First-principles data

Compound	Space group	Case	measured	Theory	Volume [A^3/atom]
In2NSb	P-4m2	-	-	PET-OMAD-S (machine-learned potential)	24
rock-salt CaO	Fm-3m	at 0.5 GPa	CaO (Fm-3m) at ambient pressure: volume 13.94 Å³/atom (298 K, diffraction)	r2SCAN+D4	14